With LDA, we obtain for MoRuTi2 (space group P4/mmm) a heat of formation of -0.44 eV atom⁻¹. Calculations on Ti3NbCN3 (space group P4mm) with SevenNet-l3i5 (machine-learned potential) yield an elastic stiffness c44 of 126.0 GPa, an isotropic Poisson ratio (VRH) of 0.285, a polycrystalline longitudinal sound velocity of 9.086 km s⁻¹, a vt (polycrystal) of 4.983 km s⁻¹ and a Debye temperature (elastic) of 764.2 K. With LDA, we obtain for zinc-blende GaP (space group F-43m) (under 2 GPa pressure) a CBM effective mass of 0.31 m₀. Experimentally, GaP (F-43m) at ambient pressure has an electron mass of 0.35 m_e (298 K). Calculations on GaYN2 (space group P-4m2) ((001) in-plane biaxial strain of -3%) with PBEsol yield a volume per atom of 14.1 Å^3/atom. Calculations on fluorite-type PbF2 with HSE06@PBE yield a calculated energy gap of 5.66 eV. In experiments on PbF2 (Fm-3m), the band gap is 5.0 eV (cubic). With PET-OMAD-S (machine-learned potential), we obtain for Ru4Nb3TaSb4 (space group P-43m) a shear modulus (VRH average) of 60.64 GPa, a Young's modulus (Voigt–Reuss–Hill average) of 162.8 GPa, a maximum phonon frequency at Γ (simulation cell) of 234.1 cm⁻¹, an energy of mixing ΔE_mix (reference states: TaRuSb and NbRuSb, both in space group F-43m) of -1.171 meV per atom, an isotropic Poisson ratio (VRH) of 0.343 and a polycrystalline longitudinal sound velocity of 5.091 km s⁻¹. With PBEsol, we obtain for GaAlN2 (space group R3m) an elastic stiffness c13 of 85.62 GPa, an elastic stiffness c33 of 412.5 GPa, an elastic stiffness c44 of 95.03 GPa, an isotropic Poisson ratio (VRH) of 0.261, an empirical Vickers hardness estimate of 16.79 GPa and a polycrystalline longitudinal sound velocity of 8.523 km s⁻¹. Calculations on CdBeSSe (space group P3m1) ((0001) in-plane biaxial strain of -3.6%) with PBEsol yield a volume per atom of 19.5 Å^3/atom. With GFN1-xTB (tight binding), we obtain for AlInP2 (space group P-4m2) (-1.6% uniaxial strain parallel to [110]) a volume per atom of 23.7 Å^3/atom. Calculations on OsS2 (space group Pnnm) with PET-OMAD-S (machine-learned potential) yield a volume per atom of 15.2 Å^3/atom. Measurements on OsS2 (Pa-3) find a volume of 14.79 Å³/atom (diffraction). Calculations on NbMoSiC (space group P-6m2) with SevenNet-0 (machine-learned potential) yield an elastic stiffness c44 of 89.05 GPa, an isotropic Poisson ratio (VRH) of 0.389, a polycrystalline longitudinal sound velocity of 6.628 km s⁻¹, a vt (polycrystal) of 2.830 km s⁻¹ and a Debye temperature (elastic) of 399.4 K. Calculations on HgCdSe2 (space group P-4m2) with PBEsol yield a min. optical phonon freq. at Γ (imag. as negative) of 25.79 cm⁻¹. Calculations on YPtSb (space group F-43m) (at 1.5 GPa) with rSCAN yield a volume per atom of 23.5 Å^3/atom. Experimentally, YPtSb (F-43m) at ambient pressure has a volume of 23.05 Å³/atom (diffraction). Calculations on B1 CsF (under 6 GPa pressure) with PBEsol yield a CBM effective mass of 0.54 m₀. Calculations on NiCaCl3 (space group Pm-3m) with PBEsol yield a heat of formation of -1.26 eV atom⁻¹. Calculations on Ag7Li (space group Fm-3m) with AM05 yield a heat of formation of -0.06 eV atom⁻¹. Calculations on Ru2SrP2 (space group I4/mmm) with PET-OMAD-S (machine-learned potential) (remark: without LO-TO splitting) yield a top zone-centre optical mode of 380 cm⁻¹. Calculations on fcc Ir (space group Fm-3m) ((001) in-plane biaxial strain of -3%) with PBEsol yield a calculated energy gap of 0.00 eV. As measured, unstrained Ir (Fm-3m) has a band gap of 0 eV (a metal, no gap). With r2SCAN, we obtain for C54-TiSi2 (-1.5% uniaxial strain parallel to [010]) a volume per atom of 13.8 Å^3/atom. In experiments on unstrained TiSi2 (Fddd), the volume is 14.14 Å³/atom (diffraction). Calculations on zinc-blende ZnSe ((001) in-plane biaxial strain of +1.5%) with PBEsol yield a mh* (harmonic average over directions) of 0.208 m₀, a shear modulus (VRH average) of 28.58 GPa, a Young's modulus (Voigt–Reuss–Hill average) of 74.39 GPa, a strain energy per atom of 1.960 meV per atom and an isotropic Poisson ratio (VRH) of 0.302. Measurements on unstrained ZnSe (F-43m) find a shear modulus of 29 GPa (polycrystal, 298 K) and a Young's modulus of 71 GPa (298 K, Irtran 4). Measurements on unstrained ZnSe (sphalerite, F-43m) find a Poisson's ratio of 0.28 (CVD material). Measurements on unstrained ZnSe (zincblende, F-43m) find a hole mass of 0.6 m_e (300 K). Calculations on K2MgI4 (space group I4/mmm) with r2SCAN yield a heat of formation of -1.57 eV atom⁻¹. Calculations on Ti2VC3 (space group I4/mmm) with PBEsol (remark: without LO-TO splitting) yield a top zone-centre optical mode of 702 cm⁻¹. Calculations on WTa2CN2 (space group P-6m2) with r2SCAN (remark: doubtful) yield a bulk resistivity at room temperature of 96.4 μΩ-cm. With PBEsol+D3, we obtain for ZnCa2N2 (space group I4/mmm) a volume per atom of 15.3 Å^3/atom. Experiment gives ZnCa2N2 (I4/mmm) a volume of 16.26 Å³/atom (diffraction). Calculations on zinc-blende AlAs (space group F-43m) (-0.8% uniaxial strain along [001]) with PBEsol yield a min. optical phonon freq. at Γ (imag. as negative) of 353.7 cm⁻¹, an orientation-averaged phonon thermal conductivity at 300 K of 73.77 W m⁻¹ K⁻¹, a lattice contribution to the thermal conductivity normal to the c axis at 300 K of 74.25 W m⁻¹ K⁻¹, a lattice contribution to the c-axis thermal conductivity at 300 K of 72.80 W m⁻¹ K⁻¹ and a directionally averaged lattice thermal conductivity at 300 K without isotope scattering of 73.77 W m⁻¹ K⁻¹. Experiment gives unstrained AlAs (F-43m) a thermal conductivity of 0.9 W/(cm K), or 90 W/(m K) (300 K, lattice part) and a thermal conductivity of 84 W/(m K) (bulk, approximate value). Experiment gives unstrained AlAs (zincblende, F-43m) a thermal conductivity of 0.8 W/(cm K). Calculations on TaMoC2 (space group P-3m1) with PBEsol yield an elastic stiffness c13 of 255.5 GPa, an elastic stiffness c33 of 673.5 GPa, an elastic stiffness c44 of 234.2 GPa, an intraband plasma frequency ωp (isotropic average) of 4.961 eV, a basal-plane Drude plasma energy ħω_p of 5.057 eV and a ħω_p,c of 4.764 eV. With revPBE+D3, we obtain for zinc-blende AlP (space group F-43m) ((001) in-plane biaxial strain of +1%) a volume per atom of 20.6 Å^3/atom. Calculations on β-WB (space group Cmcm) with PET-OMat-S (machine-learned potential) yield a volume per atom of 10.5 Å^3/atom. When WB (I41/amd) is measured, the volume is 10.27 Å³/atom (diffraction). With LDA, we obtain for LiMgRhSn (space group F-43m) a min. optical phonon freq. at Γ (imag. as negative) of 152.3 cm⁻¹. Calculations on AlCd2Zr (space group Fm-3m) with AM05 yield a DOS within ~0.2 eV of EF of 0.916 states/eV per atom and a Fermi-surface average of vF of 3.898 10⁵ m/s. Calculations on WVCN (space group P3m1) with PBEsol yield a Debye temperature (elastic) of 755.9 K. Calculations on GaAuPAs (space group P3m1) with PBEsol yield a mass density of 7.181 g/cc, a mean distance to the closest neighbouring atom of 2.381 angstrom, a cell length a of 3.820 angstrom, a c of 6.816 angstrom and a ⟨dNN⟩ (Au site, 4-fold coordination) of 2.425 angstrom.